Computed values

r²SCAN gives Ge4Si9C (Cm) a heat of formation of 0.11 eV/atom.
GGA-PBEsol gives a (10-10)-oriented film of ScAuSn (thickness ≈ 8 Å, indices referred to the ordered cell) a lattice constant a of 4.526 Å, a cell parameter along the b axis of 7.057 Å, a mean nearest-neighbor separation of 2.756 Å and an out-of-plane distance between the outermost atoms of 6.779 Å.
PET-OMat-S (machine-learned potential) gives a neutral Ta-site vacancy (site 3 of 3) in Ta3Mo (I4/mmm) (32-atom simulation cell, Mo-rich chemical potentials) an E_form of 2.45 eV.
GGA-PBEsol gives La4Cu4S7O (R3m) a median optical transition energy E_med of 4.435 eV.
PET-MAD-S 1.6 (machine-learned potential) predicts that Sc5CuZn4 (P4/mmm) has a bulk modulus B of 73 GPa.
r²SCAN gives Cu3Nb2O8 (P-1) (remark: not the ground state) a maximum spin magnetic moment on a single atom of 0.681 μB. Experimentally, it has an ordered moment of 0.89 μB (triclinic, polar helicoidal magnetic phase, powder, for Cu, 1.6 K).
r²SCAN gives the CsIBr2 (11-20) surface (R-3m) (9.6 Å thick film) an electron affinity (EA) of 4.05 eV.
optPBE-vdW predicts that Sc8Pt4Cu2ZnCd (P2/m) (remark: doubtful: it includes the strain energy of another functional's geometry) has a ΔH_mix relative to Sc4Pt2CuZn (R-3m) and Sc4Pt2CuCd (R-3m) of 1.088 meV per atom.
PET-OMat-S (machine-learned potential) predicts that a neutral Cu-site vacancy in WMo3Cu2Al10 (Cmmm) (32-atom supercell, elemental reference states) has an E_form of 1.30 eV.
vdW-DF-C09 predicts that RbKMnF6 (F-43m) has a maximum spin magnetic moment on a single atom of 2.596 μB.
MS0 gives the Sr2Sb2Te (101) surface (I4/mmm) (16.6 Å thick film) (remark: doubtful) an average DOS within approximately ±0.2 eV of the Fermi level of 0.097 states/eV per atom.
EAM (force field) gives MoFe4 (I4/mmm) a mean atomic volume of 12.5 Å3/atom.
GGA-PBEsol predicts that BaBi5 (Immm) (remark: doubtful: it relaxed to a cell whose proportions differ from the given one's by over 8%) has a bulk modulus B of 39 GPa.
PET-OMAD-S (machine-learned potential) gives the hexagonal close-packed Sn (10-11) surface (10.2 Å thick film) an E_surf of 0.38 J m⁻². As measured, Sn (phase not stated) has a mean surface energy of 0.68 J/m² (at melting point).
HSE predicts that the Au2AgInSb (11-20) surface (P3m1) (4.3 Å thick film) has a theoretical bandgap energy of 0.00 eV.
HSE predicts that the MgZrCo2 (110) surface (Fm-3m) (4.3 Å thick film) has a theoretical bandgap energy of 0.00 eV.
PET-OMat-S (machine-learned potential) predicts that VNi2Si3 (P-4m2) has a bulk modulus B of 160 GPa.
SevenNet-l3i5 (machine-learned potential) predicts that a neutral F interstitial in Cs3KAu2P2 (Pm) (32-atom supercell, elemental reference states) has an E_form of -4.24 eV.
r2SCAN+SOC gives the Ca2SnTe3 (11-20) surface (P-3m1) (13.4 Å thick film) (remark: doubtful: it includes the strain energy of another functional's geometry) an E_surf of 0.50 J m⁻².
r²SCAN gives a neutral Co-site vacancy in TaMnCo2 (Fm-3m) (32 atoms/cell) a mean outward relaxation of the nearest neighbours around the defect of -0.060 Å and a largest displacement of a host atom of 0.094 Å.
DFT-LDA gives the La5SnTe4 (100) surface (I4/m) (10.2 Å thick film) (remark: doubtful) an average DOS within approximately ±0.2 eV of the Fermi level of 0.499 states/eV per atom.
r²SCAN predicts that CsRb2Ag3Bi2 (R-3m) has a lattice constant a of 6.521 Å and a cell length c of 23.62 Å.
AM05 predicts that a neutral Al-site vacancy (site 2 of 7) in Al7As2Sb5 (Cm) (42 atoms/cell) (remark: doubtful) has a net spin magnetization integrated over the cell of 0.922 μB.
vdW-DF2 gives ordered MoAs0.75P0.25 (Pm) an average DOS within approximately ±0.4 eV of the Fermi level of 0.659 states/eV per atom.
GGA-PBEsol predicts that the RhNiCu4 (110) surface (P4/mmm) (5.4 Å thick film) has a spin polarization near E_F of -22.72 % and a maximum spin magnetic moment on a single atom of 0.425 μB.
MS-B86bl predicts that ordered Cs0.5Li0.5I (Immm) has a theoretical largest energy gap near the Fermi level of 4.626 eV and a theoretical energy gap between occupied and unoccupied states of 4.626 eV.
r²SCAN gives Zn4S2SeTe (Pmm2) a lattice constant a of 4.000 Å, a cell parameter along the b axis of 7.995 Å and a cell length c of 5.608 Å.
PET-OMat-S (machine-learned potential) predicts that Fe-site Al in V3Fe (Pm-3n) (substitution level 1/8) has a substitution energy E_sub of 0.11 eV.
HSE predicts that MnFeSi2 (P2_1) has an average DOS within approximately ±0.4 eV of the Fermi level of 0.252 states/eV per atom, a spin polarization near E_F of -14.28 % and a maximum spin magnetic moment on a single atom of 2.782 μB.
GGA-PBEsol gives Fe-site Co in tau4-FeAl3Si2 (Pbcn) (substitution level 1/4) a substitution energy E_sub of -0.03 eV.
r²SCAN gives As-site Si in HfRhAs (Pnma) (substitution level 1/8) an average DOS within approximately ±0.4 eV of the Fermi level of 0.325 states/eV per atom.
r2SCAN+rVV10 predicts that the CrCdO6I (11-20) surface (P312) (10.2 Å thick film) (remark: not the ground state) has an electron affinity (EA) of 5.06 eV.